Pt6Ni5Si (Cmmm) / r2SCAN / lattice parameter along the a axis 3.866 Å / b 11.60 Å / cell length c 7.029 Å / mass per unit volume 15.72 g/cm³ / average distance from each atom to its closest neighbor 2.575 Å
SrTaH7 (P21/m), at 3 GPa / HSE06 / lattice parameter along the a axis 3.705 Å / b 6.743 Å / cell length c 6.769 Å / mass per unit volume 5.436 g/cm³ / average distance from each atom to its closest neighbor 1.863 Å / min. Ta–1NN distance 1.754 Å
Ge7C (Pmm2) / r2SCAN / lattice parameter along the a axis 3.816 Å / b 7.674 Å / cell length c 5.398 Å / mass per unit volume 5.467 g/cm³ / average distance from each atom to its closest neighbor 2.234 Å / min. Ge–1NN distance 2.027 Å
Ni2Co7 (Immm), biaxial ε∥ = -1%, (100) plane / PBEsol / lattice parameter along the a axis 2.462 Å / b 3.437 Å / cell length c 21.84 Å / mass per unit volume 9.523 g/cm³ / average distance from each atom to its closest neighbor 2.419 Å / min. Co–1NN distance 2.415 Å
VS (Pnma) / r2SCAN / lattice parameter along the a axis 5.848 Å / b 3.215 Å / cell length c 5.759 Å / mass per unit volume 5.092 g/cm³ / average distance from each atom to its closest neighbor 2.323 Å / shortest distance between vanadium and a neighbouring atom 2.323 Å; vs measured: a = 5.854, b = 3.31, c = 5.825 Å (diffraction, on the paper's own axes); VS (hexagonal, P63/mmc): density = 4.89 g/cm³ (theoretical density)
Ba3SrAu2O (C2/m), uniaxially strained by +1% along [010] / r2SCAN / lattice parameter along the a axis 7.272 Å / b 17.07 Å / cell length c 4.974 Å / mass per unit volume 6.701 g/cm³ / average distance from each atom to its closest neighbor 2.891 Å / min. Sr–1NN distance 2.487 Å
Ac2SeTeF2 (P-3m1) / HSE06 / lattice parameter along the a axis 4.403 Å / cell length c 8.813 Å / mass per unit volume 7.842 g/cm³ / average distance from each atom to its closest neighbor 2.815 Å
Ta3W13 (Amm2) / r2SCAN / lattice parameter along the a axis 6.384 Å / b 9.033 Å / cell length c 9.040 Å / mass per unit volume 18.68 g/cm³ / average distance from each atom to its closest neighbor 2.750 Å / min. Ta–1NN distance 2.760 Å